Computed values

formula, symmetry, theory, remark, volume [Å^3/atom], measured
Au3Cu2, No. 164, EAM (force field), -, 15.9, -
Ag3TeSe3Cl, R3m, r2SCAN meta-GGA, -, 28.1, -
Zn4PS2Cl, I4/mmm, r2SCAN meta-GGA, -, 17.0, -
Hf4Co2Ni2Si5Ge3, Cm, HSE06 hybrid DFT, -, 14.4, -
RbAuSeS2, No. 15, r2SCAN+D4, -, 28.2, -
InGa3AsBiSb2, No. 42, r2SCAN meta-GGA, -, 29.5, -
CaMgP2TeSe5, No. 1, HSE06+D3, -, 27.2, -
Zr3N4, No. 166, PET-OMat-S (machine-learned potential), -, 12.4, Zr3N4 (I-43d): volume = 10.94 Å³/atom (diffraction)
ordered Ta0.5Nb0.5Zn3, No. 123, DFT (PBEsol), -, 14.5, -
HfW2O8, No. 164, rVV10, doubtful: it relaxed to a cell whose proportions differ from the given one's by over 8%, 16.1, -
CrPd5Au6, No. 71, r2SCAN meta-GGA, not the ground state, 16.2, -
KBiS2, No. 164, DFT (PBEsol), -, 26.8, "KBiS2 (R-3m): volume = 27.18 Å³/atom (293 K, diffraction)"
Mg6IrPd2, No. 164, SCAN+rVV10, -, 16.7, -
La2SeS3, Imm2, MACE-MPA-0+D3(BJ) (machine-learned potential), -, 25.7, -
BaSrLaTaO6, No. 8, WC, -, 15.5, -
PdAuSnBi, P3m1, r2SCAN meta-GGA, -, 22.9, -
Ag6CuPt7, No. 38, r2SCAN meta-GGA, -, 15.8, -
ordered Hf1.5Ti0.5Ni2GaBi, No. 5, SevenNet-l3i5 (machine-learned potential), -, 18.6, -
Tl2PtCl5Br, No. 107, r2SCAN meta-GGA, -, 27.2, -
Ca2BiAs, No. 123, PET-OMat-S (machine-learned potential), -, 27.7, -
Ba2RhAgN, No. 123, PET-OMat-S (machine-learned potential), -, 26.1, -
Ca2IrRhGa, No. 5, r2SCAN+D3(BJ)-ATM, -, 20.1, -
MnPt2Cu6, C2/m, SevenNet-0 (machine-learned potential), not the ground state, 13.0, -
ordered Cs0.5Rb0.5NaCdO2, No. 5, AM05, -, 18.8, -